Ba6RhO2 (#12) was studied in r2SCAN+rVV10, where its average volume per atom equals 43.0 A^3/atom.
Within r2SCAN+U, a configurationally random alloy of Sr2V0.25Rh0.75O4 (#139) is found to have an average volume per atom of 13.5 A^3/atom.
Within r²SCAN, CuNbTe2 (P21/m) is found to have an average volume per atom of 22.7 A^3/atom.
Within r2SCAN+rVV10, a random alloy of GeS0.75Se0.25 (Pnma) is found to have an average volume per atom of 21.8 A^3/atom.
Al3B28 (#1) was studied in r²SCAN, where its average volume per atom equals 7.8 A^3/atom.
Within r2SCAN+U, a random alloy of YTi0.25Al0.75O3 (Pnma) is found to have an average volume per atom of 10.6 A^3/atom.
A configurationally random alloy of Sr0.917Ca0.083Ta2O6 (#62) was studied in r²SCAN, where its average volume per atom equals 13.1 A^3/atom.
Within r2SCAN+rVV10, YAt3 (#12) is found to have an average volume per atom of 45.4 A^3/atom.
CrVMoO7 (#2) was studied in r2SCAN+U, where its average volume per atom equals 14.0 A^3/atom. When CrVMoO7 (P-1) is measured, the volume is 13.91 Å³/atom (153 K, diffraction).
Within r2SCAN+rVV10, a configurationally random alloy of Sn0.486Ba0.514Te (#225) is found to have an average volume per atom of 38.2 A^3/atom.
Within r²SCAN, a random alloy of Ta1.25V3.75Ge3 (I4/mcm) is found to have an average volume per atom of 14.6 A^3/atom.
Within r2SCAN+rVV10, a configurationally random alloy of GaTeS (S content 36.4%) (#194) is found to have an average volume per atom of 27.5 A^3/atom.
Within r2SCAN+rVV10, a configurationally random alloy of GaTeSe (Se content 11.4%) (#194) is found to have an average volume per atom of 29.8 A^3/atom.
A configurationally random alloy of Ni0.75Zn0.25Pt (#123) was studied in r²SCAN, where its average volume per atom equals 13.4 A^3/atom.
Within r²SCAN, K2NiF4-type Ca2GeO4 (#139) is found to have an average volume per atom of 11.6 A^3/atom. Experimentally, Ca2GeO4 (Pnma) has a volume of 14.46 Å³/atom (295 K, diffraction).
CaVO3 (#167) was studied in r²SCAN, where its average volume per atom equals 10.7 A^3/atom.
Ba2IrIn (#8) was studied in r2SCAN+rVV10, where its average volume per atom equals 39.5 A^3/atom.
BiSbI6 (#5) was studied in r2SCAN+rVV10, where its average volume per atom equals 42.3 A^3/atom.
Within r2SCAN+rVV10, a configurationally random alloy of Cd0.75Fe0.25Se (#186) is found to have an average volume per atom of 26.8 A^3/atom.
Within r²SCAN, a configurationally random alloy of Ti2Al0.25In0.75C (#194) is found to have an average volume per atom of 14.7 A^3/atom.
Sc2Zn5In (#38) was studied in r²SCAN, where its average volume per atom equals 17.2 A^3/atom.
Within r²SCAN, PbTaS2 (P63/mmc) is found to have an average volume per atom of 21.9 A^3/atom.
Within r2SCAN+rVV10, a configurationally random alloy of Ge0.733Pt0.267Te (#160) is found to have an average volume per atom of 24.2 A^3/atom.
A random alloy of Ti0.5Fe0.5B (Pnma) was studied in r²SCAN, where its average volume per atom equals 9.4 A^3/atom.
Within r2SCAN+rVV10, ThTeSeI2 (#12) is found to have an average volume per atom of 38.4 A^3/atom.
Within r²SCAN, ZnTi3N2 (#194) is found to have an average volume per atom of 11.9 A^3/atom.
Within r²SCAN, Ba4Ta2O9 (#176) is found to have an average volume per atom of 17.7 A^3/atom. In the lab, Ba4Ta2O9 (P63/m) shows a volume of 17.83 Å³/atom (diffraction).
PuS (R-3m) was studied in r²SCAN, where its average volume per atom equals 22.2 A^3/atom. As measured, PuS (Fm-3m) has a volume of 21.21 Å³/atom (diffraction).
BaSrZnAs2 (Cmc21) was studied in r2SCAN+rVV10, where its average volume per atom equals 28.4 A^3/atom.
Within r²SCAN, Au2Bi (Fd-3m) is found to have an average volume per atom of 21.5 A^3/atom. Measurements on Au2Bi (Fd-3m) find a volume of 20.87 Å³/atom (diffraction).
Within r²SCAN, a configurationally random alloy of Co2Fe0.5Zr0.5Al (#225) is found to have an average volume per atom of 12.6 A^3/atom.
Within r²SCAN, a configurationally random alloy of CoAl0.733Zr0.267 (#221) is found to have an average volume per atom of 12.8 A^3/atom.